Compound	Space group	Case	Theory	Remark	Result	lab value
Zn2Ba2OSe2F2	#139	-	DFT (LDA)	-	formation energy -2.4 eV/atom	-
ZnO	P3m1	-	DFT-r2SCAN	without LO-TO splitting	highest zone-center phonon frequency 560 cm-1	ZnO (P63mc): highest zone-centre phonon = 551.7 cm⁻¹ (single crystal, 10 K, inelastic neutron scattering)
MoNb4C2N3	#187	-	AM05	-	density of states within about 0.2 eV of the Fermi level 0.343 states/eV per atom	-
NbRh2Al3	P4/mmm	+2% biaxial strain in the (001) plane	DFT-HSE06	without LO-TO splitting	highest zone-center phonon frequency 408 cm-1	-
LiAuCs4As2	#12	-	AM05	-	formation energy -0.4 eV/atom	-
KRb4H5	#166	-	r²SCAN+SOC	-	computed smallest direct gap 3.390 eV	-
ZrTaZn4	F-43m	-	DFT-HSE06	-	density of states within about 0.2 eV of the Fermi level 0.671 states/eV per atom	-
Hf2Zr3NbN6	P-62m	-	SevenNet-l3i5 (machine-learned potential)	-	elastic constant C44 126.5 GPa; Poisson's ratio (Hill average) 0.290; longitudinal speed of sound in a polycrystal 6.900 km/s; transverse speed of sound in a polycrystal 3.755 km/s; elastic Debye temperature 547.5 K	-
AlYSi	#187	-	RPA@r²SCAN	-	formation energy -0.7 eV/atom	-
TaNbWRu	P4mm	-	OFR2	-	volume 16 Å³/atom	-
SrAlPd2Ga	I-4m2	-	DFT-r2SCAN	doubtful	Drude plasma energy (along c) 3.907 eV; resistivity times mean free path, ρλ (along c) 25.83 10⁻¹⁶ Ω m²	-
Zn3Mg2O5	#139	(001)-plane biaxial strain: +3%	DFT-PBEsol	doubtful: two programs disagree under PBEsol	mean lattice thermal conductivity at 300 K 7.137 W/(m K); lattice thermal conductivity across the c axis at 300 K 7.172 W/(m K); mean lattice thermal conductivity at 300 K with a single isotope of each element 7.184 W/(m K)	-
β-Sn	#141	-	DFT-HSE06	without LO-TO splitting	highest zone-center phonon frequency 127 cm-1	highest zone-centre phonon = 125.1 cm⁻¹ (beta-Sn, body-centred tetragonal, 300 K, Raman scattering)
BaPbS2	Pm	-	PET-MAD-S 1.6 (machine-learned potential)	without LO-TO splitting	highest zone-center phonon frequency 201 cm-1	-
ZrCo2P2	P-3m1	-	r²SCAN+rVV10	-	density of states within about 0.2 eV of the Fermi level 0.808 states/eV per atom	-
AlGa5Ag2	#139	-	DFT-r2SCAN	-	formation energy 0.1 eV/atom	-
In3GaSe3S	Cm	-	r²SCAN+D3(BJ)	-	shortest distance from Ga to its first shell of neighbours 2.455 Å; longest distance from Ga to its first shell of neighbours 2.637 Å	-
Ni2FeTe4	#12	(001)-plane biaxial strain: +3%	DFT-PBEsol	without LO-TO splitting	highest zone-center phonon frequency 206 cm-1	-
LuCoIrGe2	I-4m2	-1.5% biaxial strain in the (001) plane	PBEsol+DMFT	-	largest lasting moment of a d shell in the paramagnet 0.101 μB; largest instantaneous moment of a d shell 1.395 μB; mass enhancement of the quasiparticles 1.150	-
PbBaSe2	#166	-	DFT-r2SCAN	-	formation energy -1.5 eV/atom	-
ZnAlAsS	R3m	-1.2% biaxial strain in the (0001) plane	WC	-	volume 21 Å³/atom	-
MnRb2Cl4	#139	-	DFT (LDA)	-	net magnetic moment 0.0 μB/atom	-
CdSnZn2Te4	I-4	-	PET-OMAD-S (machine-learned potential)	-	formation energy -0.2 eV/atom	-
AlGa2PSb2	#156	(10-10)-plane biaxial strain: -2%	SCAN	-	computed band gap 0.0 eV	-
Ag2SiSe3	#14	-1.2% strain applied along the [010] axis	DFT-HSE06	-	computed smallest direct gap 1.863 eV; energy relative to the unstrained cell 0.376 meV/atom; uniaxial stress, positive in tension -0.432 GPa	-
Rh3Co3Nb2	#69	-	DFT-PBEsol	-	longitudinal speed of sound in a polycrystal 6.641 km/s; transverse speed of sound in a polycrystal 3.772 km/s; elastic Debye temperature 531.3 K	-
Zn2Rb2PAs	#187	-	DFT-PBEsol	-	bulk modulus 37 GPa	-
Ni5Cr	#65	-	DFT-r2SCAN	without LO-TO splitting	highest zone-center phonon frequency 293 cm-1	-
CoRhCaP2	#119	+4.5% shear, axes [110] and [001]	DFT-PBEsol	-	lowest optical phonon at the zone centre (negative if imaginary) 138.7 cm⁻¹	-
CaSr3H8	#139	-	SOGGA	-	volume 15 Å³/atom	-
SrGeBr	#166	-	HISS	-	computed smallest direct gap 0.408 eV; hole mass (harmonic mean over directions) 0.958 m_e	-
GaNaSTe	#9	-	DFT-PBEsol	-	volume 27 Å³/atom	-